Calculated properties

[HSE] AgAlO2 in P63/mmc, -1% biaxial strain in the (0001) plane: calculated band gap = 2.87 eV [lab value: unstrained AgAlO2 (Pna21): band gap 2.95 eV (powder)]
[r²SCAN] ZrZnGa2 in P4/mmm: mean atomic volume = 16.5 Å3/atom
[GAM] shandite-type Ni₃In₂Se₂, external pressure of 16 GPa: mean atomic volume = 15.1 Å3/atom
[GGA-PBEsol] Ca₄MgTe₅ in Immm (remark: doubtful): conduction-band effective mass = 0.35 m₀
[HSE] MgZn₅S₃Te₃ in P3m1: calculated minimum vertical band gap = 1.159 eV
[r2SCAN+SOC] CaY₄ in I4/m: mean atomic volume = 34.7 Å3/atom
[EAM (force field)] Ag₃Pd₅Ni₂ in Pm: bulk elastic modulus = 157 GPa
[WC] SnGe₉ in Imm2 (remark: doubtful: it includes the strain energy of another functional's geometry): heat of formation = 0.02 eV/atom
[GGA-PBEsol] BaAg4Sb2 in R-3m: volumetric mass density = 8.156 g/cm3, average nearest-neighbor distance = 2.885 Å, cell parameter a = 4.708 Å, lattice parameter c = 25.85 Å, average of the 14 shortest interatomic distances from the Ba site = 3.660 Å
[DFT-LDA] InAl5N4As2 in R3: mean atomic volume = 15.4 Å3/atom
[optB88-vdW] AcKSe₂ in R-3m, -3% isotropic strain within the (0001) plane: strain energy E_s = 13.93 meV atom⁻¹, avg. in-plane stress (+ = tension) = -2.213 GPa
[GGA-PBEsol] TiSnS₄ in I-4: Debye temperature from elastic wave velocities = 194.1 K